Bi2Te2S, sheet; GGA-PBE; lattice constant a 4.286 Å; height between the outermost atoms 7.095 Å
SnGeC2 (#160); PET-OMAD-S (machine-learned potential); bulk modulus 148 GPa
ZrTiS4 (#164), arsenic replacing sulfur (next to 3 Ti), biaxial ε∥ = +1% on (0001), 6.25% As; PBE+D3(BJ); lattice constant a 3.543 Å; lattice constant c 11.07 Å; mean distance from the doped site to its 3 nearest neighbours 2.588 Å; change in volume per atom -0.974 %
Zr4C3N (#166), (11-20) surface, 5.0-Å-thick slab; r²SCAN; density of states within about 0.2 eV of the Fermi level 0.439 states/eV per atom
Ru2CuAg (P2/m); PET-OMAD-S (machine-learned potential); volume 14 Å³/atom
PtInGa (#216), silver replacing indium, site fraction 1/8; GGA-PBEsol; density of states within about 0.4 eV of the Fermi level 0.398 states/eV per atom
ThWB4 (#65), lanthanum replacing thorium, site fraction 1/4; r²SCAN; density of states within about 0.4 eV of the Fermi level 0.273 states/eV per atom
BaSr2Ti3O9 (#123), neutral oxygen interstitial, 30 atoms per supercell; GGA-PBEsol (remark: doubtful: the cell's symmetry or starting geometry may have kept it from a lower structure); largest spin moment on one atom 1.037 μB
InSn3 (I4/mmm); revPBE; density of states within about 0.4 eV of the Fermi level 0.493 states/eV per atom; highest zone-centre vibration of the computed cell 89.99 cm⁻¹
alpha-Sn (Fd-3m); r²SCAN; Poisson's ratio (Hill average) 0.256; longitudinal speed of sound in a polycrystal 3.701 km/s; transverse speed of sound in a polycrystal 2.120 km/s; elastic Debye temperature 213.6 K; vs expt.: Debye temperature 210 K (gray, calorimetric, low-temperature limit); Sn (I41/amd): Poisson's ratio 0.36, transverse speed of sound 1.67 km/s (298 K); Sn (phase not stated): longitudinal speed of sound 3.32 km/s (plate (bulk) velocity)
4H-germanium, (10-10) surface, 3.5-Å-thick slab passivated with hydrogen; GGA-PBEsol; electron affinity 3.3 eV
PtTe (#166), phosphorus replacing tellurium, biaxial ε∥ = +1% on (0001), 12.5% P; GGA-PBE; density of states within about 0.4 eV of the Fermi level 0.459 states/eV per atom
Y2SSe2 (P-6m2), neutral Se-on-S antisite, under -1% of biaxial strain in the (0001) plane (on the ordered crystal's own axes), 35-atom cell; GGA-PBE; calculated widest gap near the Fermi level 0.690 eV; calculated gap between filled and empty levels 0.690 eV
Hf3ZrN4 (Imm2); PET-OMat-S (machine-learned potential); shear modulus (Hill average) 143.5 GPa; Young's modulus (Hill average) 358.4 GPa; Poisson's ratio (Hill average) 0.249; longitudinal speed of sound in a polycrystal 5.985 km/s; transverse speed of sound in a polycrystal 3.461 km/s; elastic Debye temperature 502.0 K
Gd2O3 (Ia-3), Y substituting for Gd (site 2 of 2), 1 in 16; GGA-PBEsol; lattice constant a 10.71 Å; mean distance from the doped site to its 6 nearest neighbours 2.280 Å; change in volume per atom -0.304 %
HfMoN2O2 (#12), (110) surface, 7.5-Å-thick slab; GGA-PBEsol; ionization energy 6.7 eV